First-principles data

tetragonal indium aluminum antimonide (In2AlSb3) [I-4m2] was studied in r²SCAN, where its elastic constant C33 equals 71.92 GPa, its elastic constant C44 equals 32.15 GPa, its Poisson's ratio (Voigt–Reuss–Hill average) equals 0.281, its Vickers hardness HV from an empirical formula equals 3.821 GPa, its longitudinal wave speed cL in a polycrystal equals 4.002 km/s and its transverse sound velocity vt of the polycrystalline aggregate equals 2.209 km/s. Within GGA-PBE, tetragonal magnesium aluminum niobium oxide (Mg4AlNbO8) [I-4] is found to have an elastic constant C33 of 134.9 GPa and an elastic constant C44 of 54.26 GPa. D022 TaAl3 [I4/mmm] was studied in r²SCAN, where its elastic constant C33 equals 302.0 GPa, its elastic constant C44 equals 117.1 GPa, its Poisson's ratio (Voigt–Reuss–Hill average) equals 0.182, its longitudinal wave speed cL in a polycrystal equals 6.546 km/s, its transverse sound velocity vt of the polycrystalline aggregate equals 4.081 km/s and its θD from the mean sound velocity equals 535.6 K. Within GGA-PBEsol, C40 TiSi2 is found to have an elastic constant C33 of 417.9 GPa, an elastic constant C44 of 87.83 GPa, a Poisson's ratio (Voigt–Reuss–Hill average) of 0.186, a longitudinal wave speed cL in a polycrystal of 8.735 km/s, a transverse sound velocity vt of the polycrystalline aggregate of 5.426 km/s and a θD from the mean sound velocity of 742.0 K. Experiment gives TiSi2 (Fddd) a Poisson's ratio of 0.24, a longitudinal speed of sound of 8.63 km/s (at room temperature, from the elastic constants, on a single crystal), a transverse speed of sound of 5.34 km/s (at room temperature, from the elastic constants, on a single crystal) and a Debye temperature of 662 K (single crystal, calorimetric, T^3 term of the specific heat). Within GGA-PBEsol, Mg2Zn2S3Se [P3m1] is found to have an elastic constant C33 of 111.0 GPa, an elastic constant C44 of 17.61 GPa, a Poisson's ratio (Voigt–Reuss–Hill average) of 0.342, a longitudinal wave speed cL in a polycrystal of 5.265 km/s, a transverse sound velocity vt of the polycrystalline aggregate of 2.581 km/s and a θD from the mean sound velocity of 309.5 K. tetragonal scandium yttrium nitride (Sc2YN3) [I4/mmm] (with the lattice vectors of Sc2InN3) was studied in GGA-PBEsol, where its elastic constant C33 equals 459.1 GPa, its elastic constant C44 equals 149.7 GPa, its Poisson's ratio (Voigt–Reuss–Hill average) equals 0.217, its longitudinal wave speed cL in a polycrystal equals 9.343 km/s, its transverse sound velocity vt of the polycrystalline aggregate equals 5.614 km/s and its θD from the mean sound velocity equals 814.6 K. rhombohedral silver bismuth oxide (AgBiO2) [R-3m] was studied in GGA-PBEsol, where its elastic constant C33 equals 202.0 GPa, its elastic constant C44 equals 6.68 GPa and its Poisson's ratio (Voigt–Reuss–Hill average) equals 0.416. rhombohedral CsGeCl3 (with the lattice vectors of CsGeBr3) was studied in PBEsol+D3, where its elastic constant C33 equals 18.86 GPa, its elastic constant C44 equals 10.98 GPa, its Poisson's ratio (Voigt–Reuss–Hill average) equals 0.142, its longitudinal wave speed cL in a polycrystal equals 2.570 km/s, its transverse sound velocity vt of the polycrystalline aggregate equals 1.660 km/s and its θD from the mean sound velocity equals 169.9 K. Within GGA-PBE, GaAlAs2 [P3m1] is found to have an elastic constant C33 of 140.2 GPa, an elastic constant C44 of 31.92 GPa, a Poisson's ratio (Voigt–Reuss–Hill average) of 0.246, a Vickers hardness HV from an empirical formula of 5.920 GPa, a longitudinal wave speed cL in a polycrystal of 5.184 km/s and a transverse sound velocity vt of the polycrystalline aggregate of 3.010 km/s. SrGe2Si2 [P-3m1] was studied in r²SCAN, where its elastic constant C33 equals 80.63 GPa, its elastic constant C44 equals 47.86 GPa, its Poisson's ratio (Voigt–Reuss–Hill average) equals 0.241, its longitudinal wave speed cL in a polycrystal equals 4.778 km/s, its transverse sound velocity vt of the polycrystalline aggregate equals 2.790 km/s and its θD from the mean sound velocity equals 324.3 K. LiInO2 [P4/nmm] was studied in DFT-LDA, where its elastic constant C33 equals 269.8 GPa and its elastic constant C44 equals 29.42 GPa. Within DFT-LDA, ScAlN2 [R-3m] is found to have an elastic constant C33 of 535.9 GPa, an elastic constant C44 of 151.3 GPa, a Poisson's ratio (Voigt–Reuss–Hill average) of 0.219, a longitudinal wave speed cL in a polycrystal of 10.33 km/s, a transverse sound velocity vt of the polycrystalline aggregate of 6.197 km/s and a θD from the mean sound velocity of 964.2 K.